DFT results

According to PBEsol+D3, antifluorite Li2Se [Fm-3m] has a calculated band gap of 3.2 eV.
According to BLYP+D3(BJ), 1T-SnS<sub>2</sub> (remark: doubtful: it relaxed to a cell whose proportions differ from the given one's by over 8%) has a mean atomic volume of 22 Å^3/atom.
According to PBE, MgZn3O4 [Cm] has a calculated band gap of 1.2 eV. Experiment gives MgZn3O4 (alloy, P63mc) a band gap of 3.83 eV (film, optical absorption).
According to PBEsol, hexagonal Gd<sub>2</sub>O<sub>3</sub> [P-3m1] (-4.5% [1-100] uniaxial strain, lateral dimensions fixed) (remark: without LO-TO splitting) has a highest-frequency Γ mode without LO–TO splitting of 514 cm-1. In the lab, unstrained Gd2O3 (Ia-3) shows a highest zone-centre phonon of 569 cm⁻¹ (powder, Raman).
At the LDA level, α-WO<sub>3</sub> [P4/nmm] shows a ΔE (vs. P6/mmm phase) of -35.39 meV atom⁻¹.
According to PBE+U, KCoZrF<sub>7</sub> [Cmcm] has a mean atomic volume of 15 Å^3/atom.
At the SevenNet-l3i5 (machine-learned potential) level, InGa<sub>3</sub>N<sub>4</sub> [Pmn2<sub>1</sub>] shows a mean atomic volume of 13 Å^3/atom.
According to LDA, ilmenite CdSnO3 [R-3] (-1.5% uniaxial strain along [0001]) has an average Poisson strain of 0.374 %.